Calculated properties

In experiments on ZnSe (P63mc), the volume is 22.39 Å³/atom (diffraction). At the r2SCAN meta-GGA level, wurtzite ZnSe (space group P63mc) shows an average volume per atom of 23 Å³/atom. According to DFT (PBEsol), tetragonal BaP₂Pd₂ (space group I4/mmm) (remark: doubtful) has a lattice parameter c of 9.799 Å. At the PET-OMat-S (machine-learned potential) level, hexagonal Co₆NbW (space group P-6m2) shows a G_VRH of 124.4 GPa, a VRH-averaged elastic modulus E of 317.9 GPa, an elastic stiffness constant C11 of 419.5 GPa, an elastic stiffness constant C12 of 169.5 GPa, an elastic stiffness constant C13 of 129.9 GPa and an elastic stiffness constant C33 of 445.6 GPa. According to DFT (PBEsol), cubic CrMo₃ (space group Fm-3m) has a formation energy per atom of 0.1 eV per atom. At the DFT-LDA level, Ca4SeO3 (space group Pm-3m) shows an electron band mass of 0.45 mₑ. At the DFT (PBE) level, face-centered cubic rubidium (remark: doubtful: it includes the strain energy of another functional's geometry) shows a total energy with respect to the body-centered cubic phase of -3.39 meV/atom. Experimentally, ZnO (P63mc) at ambient pressure has a band gap of 3.2 eV (bulk). At the GW (G0W0 from PBE) level, wurtzite ZnO (space group P63mc) (at 8 GPa) shows a calculated band-gap energy of 2.2 eV. According to DFT (PBEsol), cubic ordered K₀.₇₅Li₀.₂₅ (space group Fm-3m) has a bulk modulus K of 5 GPa.